PBE run on Ga₇Te₁₀ (R32, rhombohedral), Si-on-Ga substitution (Si_Ga) (site 1 of 3), 1 of 14 replaced (remark: doubtful) finished: lattice constant a = 14.73 Å
PBE+D3(BJ) run on MgAl₂S₂Se₂ (R-3m, rhombohedral), Au-on-Mg substitution (Au_Mg), biaxially strained by -2.4% in the ordered crystal's own (0001) plane, 1 out of 4 finished: lattice constant a = 3.694 Å, lattice constant c = 37.93 Å, mean distance from the doped site to its 6 nearest neighbours = 2.578 Å, change in volume per atom = 0.328 %
PBE run on SnSiO₄ (I4₁/amd, tetragonal) finished: lattice constant a = 6.566 Å, lattice constant c = 6.120 Å, density = 5.306 g/cm³, mean distance to the nearest neighbour = 1.723 Å, shortest distance between two atoms = 1.646 Å
PBE run on hcp Cd, +2% biaxial strain in the (0001) plane finished: lattice constant a = 3.096 Å, lattice constant c = 5.223 Å [experiment: unstrained Cd (hcp, P63/mmc): a = 2.97, c = 5.61 Å (298 K)]
PBE run on GaAlPSb (R3m) finished: lattice constant a = 4.133 Å, lattice constant c = 20.38 Å
r2SCAN run on C15 ScNi₂ finished: lattice constant a = 6.857 Å [experiment: a = 6.906 Å (diffraction)]
PBE+D3(BJ) run on HfTaSSe3 (Cm) finished: lattice constant a = 13.53 Å, lattice constant b = 3.534 Å, lattice constant c = 6.144 Å, β of the conventional cell = 117.0 °
PBE run on InGa3Al2N6 (Cm), Ge substituting for Ga (site 3 of 3), 16.7% Ge finished: lattice constant a = 12.06 Å, lattice constant b = 3.247 Å, lattice constant c = 7.743 Å, mean distance from the doped site to its 4 nearest neighbours = 1.941 Å, change in volume per atom = 1.263 %
LDA run on Mg₂Cu₃Ag (R-3m, rhombohedral), Au-on-Cu substitution (Au_Cu), 16.7% Au-doped finished: lattice constant a = 5.008 Å, lattice constant c = 12.82 Å, mean distance from the doped site to its 6 nearest neighbours = 2.583 Å, change in volume per atom = 4.176 %
r2SCAN run on TaNbP2 (Cm) finished: lattice constant a = 11.90 Å, lattice constant b = 3.331 Å, lattice constant c = 6.660 Å, β of the conventional cell = 106.3 °
PBEsol run on Ga₂AlAsSb₂ (P3m1, trigonal) finished: lattice constant a = 4.243 Å, lattice constant c = 10.34 Å
PBE run on HfZrN₂ (P4/mmm, tetragonal) finished: lattice constant a = 3.231 Å, lattice constant c = 4.566 Å, density = 10.37 g/cm³, mean distance to the nearest neighbour = 2.283 Å, shortest distance between two atoms = 2.283 Å
r2SCAN run on SiGe (P1, triclinic) finished: lattice constant a = 3.921 Å, lattice constant b = 6.795 Å, lattice constant c = 10.38 Å
r2SCAN run on Ag₄Al (R-3m, rhombohedral), In-on-Ag substitution (In_Ag) (next to 9 Ag and 3 Al), 3.57% In-doped finished: lattice constant a = 2.923 Å, lattice constant c = 34.65 Å, mean distance from the doped site to its 12 nearest neighbours = 2.921 Å, change in volume per atom = 0.982 %
r2SCAN run on Ga₆AsSb₅ (Cm, monoclinic), Si-on-Ga substitution (Si_Ga) (site 6 of 6), 1 of 18 replaced finished: lattice constant a = 15.86 Å, lattice constant b = 4.289 Å, lattice constant c = 10.21 Å, mean distance from the doped site to its 4 nearest neighbours = 2.636 Å, change in volume per atom = 0.273 %
PBE run on Cd₄Se₃S (P-43m, cubic) finished: lattice constant a = 6.136 Å
PBE run on AgCu₃O₂ (R-3m, rhombohedral) finished: lattice constant a = 5.707 Å, lattice constant c = 9.363 Å, density = 6.233 g/cm³, mean distance to the nearest neighbour = 1.919 Å, shortest distance between two atoms = 1.844 Å
r2SCAN run on C15b MgCu₄Sn finished: lattice constant a = 6.992 Å [experiment: a = 7.042 Å]
PBE run on HfSn₂GeO₈ (Imm2, orthorhombic), Bi-on-Sn substitution (Bi_Sn) (site 2 of 2), 25% Bi-doped finished: lattice constant a = 6.798 Å, lattice constant b = 6.772 Å, lattice constant c = 6.418 Å, mean distance from the doped site to its 6 nearest neighbours = 2.206 Å, change in volume per atom = 3.134 %
PBEsol run on MnS (R-3m, rhombohedral) finished: lattice constant a = 3.573 Å, lattice constant c = 8.653 Å
PBE run on Si₄GeC₃ (P-43m, cubic) finished: lattice constant a = 4.696 Å
PBEsol run on Sb2SeTe2, sheet, under +0.75% of biaxial strain in its plane finished: lattice constant a = 4.189 Å, height between the outermost atoms = 7.168 Å
PBE run on InAlPSb (Pmm2, orthorhombic), Zn-on-In substitution (Zn_In), 1 of 8 replaced finished: lattice constant a = 4.143 Å, lattice constant b = 4.306 Å, lattice constant c = 6.161 Å, mean distance from the doped site to its 4 nearest neighbours = 2.556 Å, change in volume per atom = -1.713 %
PBEsol run on Ga₃In₂Sb₅ (R3m, rhombohedral), Ge-on-Sb substitution (Ge_Sb) (site 5 of 5), 20% Ge-doped finished: lattice constant a = 4.345 Å, lattice constant c = 54.28 Å, mean distance from the doped site to its 4 nearest neighbours = 2.575 Å, change in volume per atom = -4.475 %
PBEsol run on Co₃PdSi₄ (R3, rhombohedral), Ga-on-Si substitution (Ga_Si) (next to 6 Co, 1 Pd and 6 Si), 6.25% Ga-doped finished: lattice constant a = 6.329 Å, lattice constant c = 7.904 Å, mean distance from the doped site to its 13 nearest neighbours = 2.625 Å, change in volume per atom = 0.609 %
r²SCAN+D3(BJ) run on WSSe (Pm), Cl substituting for S (site 4 of 4), 25% Cl finished: lattice constant a = 5.571 Å, lattice constant b = 3.232 Å, lattice constant c = 12.92 Å, mean distance from the doped site to its 3 nearest neighbours = 2.552 Å, change in volume per atom = 0.593 %
PBEsol run on Ge2N2O (Cmc21) finished: lattice constant a = 9.375 Å, lattice constant b = 5.795 Å, lattice constant c = 5.143 Å, density = 4.499 g/cm³, mean distance to the nearest neighbour = 1.804 Å, shortest distance between two atoms = 1.782 Å [experiment: a = 9.312, b = 5.755, c = 5.105 Å (diffraction, on the paper's own axes)]
PBE run on Ta₅NbN₆ (Cm, monoclinic) finished: lattice constant a = 10.46 Å, lattice constant b = 5.847 Å, lattice constant c = 5.233 Å
PBE run on CdZnO₂ (Cm, monoclinic) finished: lattice constant a = 12.67 Å, lattice constant b = 3.449 Å, lattice constant c = 8.280 Å, density = 5.968 g/cm³, mean distance to the nearest neighbour = 2.055 Å, β of the conventional cell = 104.6 °
PBEsol run on TiNiSi₂ (Pmn2₁, orthorhombic) finished: lattice constant a = 3.784 Å, lattice constant b = 5.433 Å, lattice constant c = 4.940 Å, density = 5.321 g/cm³, mean distance to the nearest neighbour = 2.399 Å, shortest distance between two atoms = 2.344 Å
PBEsol run on SnSi₂ (P3m1, trigonal), Co-on-Si substitution (Co_Si) (site 6 of 8), 1 of 32 replaced finished: lattice constant a = 4.067 Å, lattice constant c = 20.24 Å, mean distance from the doped site to its 4 nearest neighbours = 2.222 Å, change in volume per atom = -1.370 %
r²SCAN+D3(BJ) run on W2Mo2S5Se3 (P3m1), As substituting for Se (site 2 of 3), 1 in 9 finished: lattice constant a = 3.222 Å, lattice constant c = 25.01 Å, mean distance from the doped site to its 3 nearest neighbours = 2.519 Å, change in volume per atom = -0.592 %